Be2 Cd1 S4 Zn1 (P3m1); GAM; hole mass (harmonic mean over directions): 0.711 m_e; shear modulus (Hill average): 32.97 GPa; Young's modulus (Hill average): 85.02 GPa; elastic constant C11: 105.5 GPa; elastic constant C12: 44.92 GPa
Pt1 S6 Sn1 Ti1 (P3m1), shear strain of +3.6% between the [1-100] and [11-20] directions; PET-MAD-S 1.6+D3(BJ) (machine-learned potential); lowest optical phonon at the zone centre (negative if imaginary): 27.72 cm⁻¹
4Hb-TaS2 (P63/mmc), -1% biaxial strain in the (0001) plane; rVV10; volume: 19.4 Å³/atom; vs experiment: unstrained TaS2 (Fmm2): volume 35.06 Å³/atom (diffraction)
ordered Ba0.25Sr0.75O (Pm-3m), -1% (001) biaxial strain; HSE06; density: 5.357 g/cm³; mean distance to the nearest neighbour: 2.605 Å; shortest distance from Sr to its first shell of neighbours: 2.605 Å; longest distance from Sr to its first shell of neighbours: 2.649 Å; strain normal to the (001) plane: 0.663 %
Cd1 Cl1 F2 Rb1 (P4mm); PBEsol; volume: 22.5 Å³/atom
scandium niobate (C2/m); r²SCAN; mean electron effective mass: 1.03 m_e
Co2 Fe3 Ni1 (Cmmm); EAM (force field) (remark: doubtful: it relaxed to a cell whose proportions differ from the given one's by over 8%; without LO-TO splitting); highest zone-center phonon frequency: 310 cm-1
In2 Li1 Sb1 Te2 (I-4m2), +1.5% (110) biaxial strain; r²SCAN (remark: without LO-TO splitting); highest zone-center phonon frequency: 301 cm-1
Al1 Cd1 Ga1 S1 Se3 (P1), +1% (001) biaxial strain; HSE06; lattice constant a: 5.810 Å; lattice constant b: 5.858 Å; lattice constant c: 6.674 Å; density: 4.410 g/cm³; mean distance to the nearest neighbour: 2.376 Å; shortest distance from Cd to its first shell of neighbours: 2.574 Å
O6 Ru1 Sr1 Te1 (P312); r²SCAN+D3(BJ); net magnetic moment: 0.22 μB/atom
H4SnAs2F2 (C2/m); LDA; calculated band gap: 0.00 eV
Mg3VO4 (P2/c); r²SCAN+rVV10; calculated band gap: 2.15 eV